First-principles data

crystal & symmetry & case & functional & remark & result & lab value \\
\hline
K$_{2}$NaAlP$_{2}$ & Ibam, #72 & Hg substitutional on Na, 10% Hg-doped & r2SCAN & - & computed largest energy gap near the Fermi level 0.923 eV; computed electronic gap between occupied and empty levels 0.219 eV & - \\
Mg$_{4}$RhGa & I4/mcm, #140 & Zn substitutional on Ga, site fraction 1/4 & r2SCAN & - & cell length a 6.489 Å; c lattice constant 10.89 Å; mean distance between the dopant and its 10 nearest neighbours 2.794 Å; change in cell volume per atom -0.079 % & - \\
MgPbSnSe3 & P3m1 & (11-20) surface, 4.1 Å film & HSE06 & - & ionization energy 5.50 eV & - \\
SrYF$_{5}$ & C2/c, #15 & H substitutional on F (2-fold site), site fraction 1/20 & r2SCAN & - & computed largest energy gap near the Fermi level 5.907 eV; computed electronic gap between occupied and empty levels 5.907 eV & - \\
wurtz-kesterite Ag$_{2}$ZnSiS$_{4}$ & - & In substitutional on Zn, site fraction 1/4 & r2SCAN & - & computed largest energy gap near the Fermi level 1.180 eV; computed electronic gap between occupied and empty levels 0.147 eV & undoped Ag2ZnSiS4 (Pc): optical gap = 3.28 eV \\
GaAlO$_{3}$ & Cm, #8 & Cl substitutional on O (site 1 of 9), site fraction 1/27 & PBEsol+D3(BJ) & - & computed largest energy gap near the Fermi level 2.546 eV; computed electronic gap between occupied and empty levels 0.000 eV & GaAlO3 (alloy, R-3c): band gap = 6.45 eV (film, XPS energy-loss onset) \\
HfZrS$_{2}$Se$_{2}$ & - & Te substitutional on S (next to 2 Hf and 1 Zr) in a sheet, site fraction 1/12 & HSE06 & doubtful & EA 4.85 eV & - \\
Ti4Mo3 & - & (10-11) film, about 11 Å thick ({433} on the underlying cubic axes), with Hf for the outermost Ti & BEEF-vdW & - & workfunction 3.30 eV & - \\
Mg$_{2}$Sn$_{2}$P$_{3}$As & C2, #5 & - & r2SCAN & - & computed largest energy gap near the Fermi level 1.552 eV; computed electronic gap between occupied and empty levels 1.552 eV & - \\
(0 1 0) NiAgSe$_{3}$ surface & C2/m, #12 & 5.8 Å thick film & HSE06 & doubtful: it includes the strain energy of another functional's geometry & γ$_{surf}$ 0.57 J m⁻² & - \\
Hf3ZrN3 & R3m & (11-20) surface, 6.4 Å film & r2SCAN & - & workfunction 3.49 eV & - \\
AgGaSTe & I212121 & Bi substituting for Te, 1 in 8 & PBEsol & - & substitutional energy 1.25 eV & - \\
Ti$_{2}$CoNi$_{2}$Si$_{10}$ & R$\bar{3}$m, #166 & - & r2SCAN & - & cell length a 3.678 Å; c lattice constant 54.52 Å & - \\
YTaN$_{2}$O & Ima2, #46 & - & r2SCANh & - & computed bandgap 1.95 eV & YTaN2O (alloy, Pnma): band gap = 2.1 eV (diffuse reflectance) \\
paraelectric BaAl$_{2}$O$_{4}$ & - & Zr substitutional on Al, site fraction 1/12 & PBEsol & doubtful: two programs disagree under PBEsol & substitutional energy 1.58 eV & - \\
(1 0 0) YNi$_{2}$B$_{2}$C surface & I4/mmm, #139 & 7.0 Å thick film & PBEsol & - & γ$_{surf}$ 2.44 J m⁻² & - \\
SrCu3Ge2 & P63/mmc & neutral Cu vacancy (7-fold site), 36-atom cell & r2SCAN & - & mean radial displacement of the defect's first coordination shell (positive outward) -0.129 Å; largest host-atom relaxation distance 0.293 Å & - \\
TiSn$_{3}$S$_{4}$Te$_{4}$ & C2/m, #12 & - & LDA & - & N(E) within ~0.4 eV of E$_{F}$ 0.401 states/eV per atom & - \\
TaSn$_{2}$S$_{6}$ & C2/m, #12 & two-dimensional (2D) nanosheet, 1-layer & r2SCAN & - & N(E) within ~0.2 eV of E$_{F}$ 0.171 states/eV per atom & - \\
(1 0 0) Np$_{2}$Pt$_{2}$In surface & P4/mbm, #127 & 7.6 Å thick film & r2SCAN & - & workfunction 3.18 eV & - \\
ordered Rb0.5K1.5NaAs & P3m1 & - & PBEsol & - & computed electronic gap between occupied and empty levels 0.177 eV & - \\
ZrVS$_{4}$ & Pc, #7 & - & PBEsol & - & isotropic aggregate V$_{P}$ 5.780 km/s; transverse acoustic velocity v$_{T}$ in polycrystalline form 3.058 km/s; Debye temperature (elastic) 386.7 K & - \\
Co$_{2}$AuCuSn$_{4}$ & P$\bar{3}$m1, #164 & - & HISS & - & N(E) within ~0.2 eV of E$_{F}$ 0.401 states/eV per atom & - \\
(1 1 0) Ca$_{3}$SnSe$_{4}$ surface & P4/mmm, #123 & 14.7 Å thick film & r2SCAN & - & ionization energy 3.85 eV & - \\